Calculated properties

| crystal | space group | method | volume per atom [A^3/atom] | expt. |
|---|---|---|---|---|
| HfSn2S2Te2Se2 | Cm | rev-vdW-DF2 | 27.1 | - |
| Ti₂RuFe₂IrGa₂ | P4̄m2 | PBEsol | 12.9 | - |
| CaCu₂Si | R3̄m | PET-OMat-S (machine-learned potential) | 18.0 | - |
| Ti2CoIn | P-1 | PBEsol | 16.3 | - |
| CdHgZn₂S₃Se | Cm | HSE06 | 23.5 | - |
| IrIn₂ | Fm3̄m | PBEsol | 21.1 | - |
| AgAlSeS | I2₁2₁2₁ | optB86b-vdW | 22.8 | - |
| TiZn₆ | R3̄m | PBEsol | 14.9 | - |
| Co2Ni2InSnSb2 | Pmm2 | r2SCAN | 16.9 | - |
| Zn2Hg2TeSe3 | Cm | Stillinger-Weber (force field) | 26.4 | - |
| PtCu6 | I4/mmm | r2SCAN | 12.1 | - |
| Ba₂SrIn₂As₄ | C2/m | MACE-MPA-0+D3(BJ) (machine-learned potential) | 29.5 | - |
| Hf₃Zr₂WSi₆C₁₂ | P31m | r2SCAN | 12.9 | - |
| Zn₄SiGe₃O₁₂ | Cm | PBEsol | 13.1 | - |
| TlCdBr₃ | Pnma | PBEsol | 29.1 | volume 29.86 Å³/atom (diffraction) |
| La2Cu6Al | P-3m1 | r2SCAN | 17.4 | - |
| Ba2CaPbTi4O12 | Fmm2 | HISS | 12.3 | - |
| LaBrI₂ | P2₁/m | PBEsol | 35.0 | - |
| Co2PdNi | I-4m2 | PBEsol | 11.6 | - |
| BaSrBi₂O₅ | Pnma | MACE-MPA-0 (machine-learned potential) | 21.9 | - |
| HfTiNi₂ | P2₁/m | PBEsol | 14.5 | - |
| RhB | P63/mmc | PBEsol | 10.0 | - |
| YScCO | C2/m | r2SCAN | 15.5 | - |
| Y₆Cu₆TeSe₂ | P6̄2m | PET-OMAD-S (machine-learned potential) | 21.4 | - |